In experiments on NiCl2 (R-3m), the band gap is 4.7 eV (single crystal, 100 K, photoconductivity).
Task: estimate the PBEsol+DMFT at 600 K, paramagnetic result for CdCl2-type NiCl2 (space group R-3m).
Answer: largest instantaneous local moment along one axis by DMFT 1.90 μB, paramagnet's largest lasting local moment along one axis by DMFT 1.9 μB and gap of the paramagnet by DMFT 4.3 eV